DFT results

Formula, Space group, Case, Functional, Remark, Result, observed
MnRu4Ge3, I4/mmm, -, DFT (r2SCAN), -, DOS near E_F (about ±0.4 eV) 0.441 states/eV per atom; Voigt–Reuss–Hill shear modulus 70.16 GPa; Young's modulus (Voigt–Reuss–Hill average) 190.9 GPa; maximum site-projected spin moment 3.612 Bohr magnetons; Voigt-Reuss-Hill Poisson ratio ν_VRH 0.361; longitudinal sound velocity v_l (polycrystalline) 5.558 km/s, -
VTa3C3Si, R3m, on the lattice of ZrTa3C3Si, hybrid DFT (HSE06), -, computed VBM–CBM gap 0.00 eV, -
BiAs2GaSe2Te4, #6, on the lattice of BiAs2SbSe2Te4, r²SCAN+rVV10, -, computed VBM–CBM gap 0.00 eV, -
Li2CsBr3, #115, -, DFT (r2SCAN), -, elastic modulus C33 24.74 GPa; elastic modulus C44 12.27 GPa; Voigt-Reuss-Hill Poisson ratio ν_VRH 0.291; longitudinal sound velocity v_l (polycrystalline) 2.952 km/s; polycrystalline shear wave velocity 1.603 km/s; elastic Debye temperature θ_D 171.3 K, -
SiGe, #164, -, hybrid DFT (HSE06), without LO-TO splitting, highest phonon wavenumber at q = 0 (without LO–TO splitting) 487 cm^-1, "Si0.5Ge0.5 (diamond-type random alloy, Fd-3m): highest zone-centre phonon 490 cm⁻¹ (film, 300 K, Raman scattering)"
B4PAsBiSb, #6, -, PET-MAD-S 1.6 (machine-learned potential), -, mean atomic volume 15.9 A^3/atom, -
S, #14, at 3 GPa, MACE-MPA-0+D3(BJ) (machine-learned potential), -, mean atomic volume 22.3 A^3/atom, "S (Fddd) at ambient pressure: volume 25.76 Å³/atom (298 K, diffraction)"
Be3MgS3Se, #25, -, B3PW91, -, computed VBM–CBM gap 4.18 eV, -
W2InCuS8, #15, -, DFT-PBEsol, -, mean atomic volume 21.5 A^3/atom, -
Ti3MoCo2Si3, Amm2, -2% biaxial strain in the (001) plane, HSEsol+SOC, -, DOS near E_F (about ±0.2 eV) 0.368 states/eV per atom, -
PdN2F14, #87, "+4.5% biaxial strain in the (001) plane, other dimensions held", DD-RSH-CAM, -, computed direct band gap 9.836 eV, -
Al3In4P6Sb, #160, -, DFT-PBEsol, -, CBM effective mass 0.10 m0, -
Sn2NbTaY2, #115, -, DFT-PBEsol, -, formation energy from the elements -0.47 eV/atom, -
AlInGe2O7, #12, -, DFT (r2SCAN), doubtful, harmonic mean of the directional hole effective masses 2.689 m0, -
Hf5C4N, Immm, -, GAM, -, DOS near E_F (about ±0.2 eV) 0.152 states/eV per atom, -
Cu2MoTi3, #164, -, PET-OMat-S (machine-learned potential), without LO-TO splitting, highest phonon wavenumber at q = 0 (without LO–TO splitting) 237 cm^-1, -
Zn2Rh3Ba, #191, -, vdW-DF-C09, -, formation energy from the elements -0.30 eV/atom, -
C6N12O16, #14, at 1 GPa, N12, -, computed direct band gap 2.706 eV, -
Li3SeH, Pm-3m, +0.5% biaxial strain in the (111) plane, hybrid DFT (HSE06), -, computed direct band gap 5.035 eV; energy difference ΔE with respect to the unstrained lattice 0.193 meV atom⁻¹; mean in-plane normal stress in the tension-positive convention 0.597 GPa, -
V2W2S5Te3, #6, -0.75% biaxial strain in the (100) plane, r²SCAN+D3(BJ), -, mean atomic volume 20.5 A^3/atom, -
C23H12F3NO6S4, P-1, at 2 GPa, optB86b-vdW, -, computed VBM–CBM gap 0.77 eV, -
Mn6BSi2, P-62m, spins ferromagnetic, rMS-RPBEl, -, magnetization M 1.82 μB/atom, -
Cu2Ti2Co, #164, -, PBEsol+DMFT, -, max. long-lived d moment (PM state) 0.354 Bohr magnetons; maximum equal-time d-shell moment 1.658 Bohr magnetons; quasiparticle mass enhancement 1/Z 1.367, -
Bi4Cd2CaBa, #74, -, vdW-DF2, doubtful, DOS near E_F (about ±0.4 eV) 0.297 states/eV per atom, -